Simulation summary

DFT-LDA gives Cu2SrSnSe4 (space group I-42m) (at 4 GPa) a computed band gap of 0.00 eV. HSE06 hybrid DFT gives Ca2Y2O4IBr (space group P4mm) a computed band gap of 3.96 eV. HSEsol predicts that UAuSb2 (space group P4/nmm) (+3% biaxial (001) strain at constant perpendicular cell length) has a computed band gap of 0.00 eV. DD-RSH-CAM predicts that Ag2AsOF5 (space group Imm2) (+1% (001) biaxial strain) has a computed band gap of 6.51 eV. r2SCAN+SOC gives HfNb2In (space group P4/mmm) a computed band gap of 0.00 eV. LC-ωPBE gives CaS2C2O6F6 (space group R-3) a computed band gap of 14.29 eV. HSE06+D3 predicts that Al6Te2Se3S (space group P3m1) (+2% biaxial (0001) strain at constant perpendicular cell length) has a computed band gap of 1.82 eV. rev-vdW-DF2 predicts that SnZnTe2 (space group P3m1) (remark: doubtful: the gap is so narrow that the bands may be crossed or inverted) has a computed band gap of 0.05 eV. rVV10 predicts that HfMoSe3Te (space group Pm) has a computed band gap of 0.00 eV. Measurements on unstrained TiB (Pnma) find a band gap of 0 eV (a metal, no gap). mBEEF predicts that FeB-type titanium monoboride (-2.4% (010) biaxial strain) has a computed band gap of 0.00 eV. DFT (PBEsol) predicts that rock-salt TiC (space group Fm-3m) (+0.5% uniaxial strain along [110]) has a computed band gap of 0.00 eV. HSE03 gives ZrAl2N (space group Cmmm) (using the ZrTi2N cell parameters) a computed band gap of 0.00 eV. DFT (PBEsol) predicts that η-AuSn4 (space group Ccce) (+1% [010] uniaxial strain) has a computed band gap of 0.00 eV. HSE06 hybrid DFT predicts that La6CoSn2 (space group P-62m) (+0.75% (0001) biaxial strain) has a computed band gap of 0.00 eV. PBEsol+DMFT predicts that ScNi2 (space group Fd-3m) (-1% [001] uniaxial strain) has a computed band gap of 0.00 eV. When unstrained GeSe (Pnma) is measured, the band gap is 1.0 eV (single crystal, optical absorption). GW (G0W0@r2SCAN) predicts that α-germanium monoselenide (space group Pnma) (+1.5% [010] uniaxial strain, lateral dimensions fixed) has a computed band gap of 1.52 eV.